DFT results

compound	space group	case	lab value	functional	remark	cell volume per atom [Å³ per atom]
MnGaGe	P4/nmm	-	-	DFT (PBEsol)	-	15
ScSbS	P4/nmm	+4.5% uniaxial strain along [001]	-	r2SCAN meta-GGA	-	23
MoIr	Pnma	-	MoIr (Pmma): volume 14.64 Å³/atom (diffraction)	DFT (PBEsol)	-	15
Ta3Nb5	R32	-	-	r2SCAN meta-GGA	-	19
tetragonal FePt6Ni	No. 123	+3% (001) biaxial strain	-	EAM (force field)	-	14
monoclinic MoOBr2	No. 12	+2.4% (100) biaxial strain	-	r2SCAN+rVV10	-	22
trigonal GaAl3P3As	No. 156	-	-	GFN1-xTB (tight binding)	-	22
orthorhombic MgCdZnHgSe4	No. 25	-	-	SCAN+rVV10	-	26
Ti2MnCdC	P4/mmm	-	-	r2SCAN meta-GGA	doubtful: a missing or small moment may come from starting with too little spin, or none	14
tetragonal Au4CuBi4	No. 121	under an applied pressure of 6 GPa	-	HSE06 hybrid DFT	-	23
monoclinic Ge2SiC2	No. 12	-	-	DFT (PBEsol)	-	13
orthorhombic BaAu	No. 62	ε_[010] = +0.75%, uniaxial	unstrained BaAu (Pnma): volume 32.83 Å³/atom (diffraction)	DFT (PBEsol)	-	32
SrCaPd2Al4Si2	C2	+1.2% biaxial strain in the (100) plane	-	PET-OMat-S (machine-learned potential)	-	20
trigonal NbMoAlC	No. 164	-	-	PET-OMAD-S (machine-learned potential)	-	14
orthorhombic PdCu	No. 62	-	PdCu (Pm-3m): volume 13.34 Å³/atom (diffraction)	MEAM (force field)	-	13
hexagonal RbKNaSb	No. 187	-	-	r2SCAN meta-GGA	-	40
tetragonal Sr2Pt3ZnGe4	No. 115	-	-	HSE06 hybrid DFT	-	20
cubic WCo7	No. 225	-1% (001) biaxial strain	-	r2SCAN meta-GGA	-	11
hexagonal Hf2AlO	No. 194	-	-	WC	-	15
HfZrAg	I4mm	-	-	DFT (PBEsol)	-	20
tetragonal LiHg2AlSe4	No. 82	-	-	r2SCAN+D3(BJ)	-	26
cubic Ti7Co	No. 229	-	-	HSE06 hybrid DFT	-	16
monoclinic Hf3TaS2Te5Se	No. 6	+1.5% (010) biaxial strain	-	HSE06+D3(BJ)	-	26
orthorhombic PbSe2	No. 60	-	-	DFT-LDA	-	30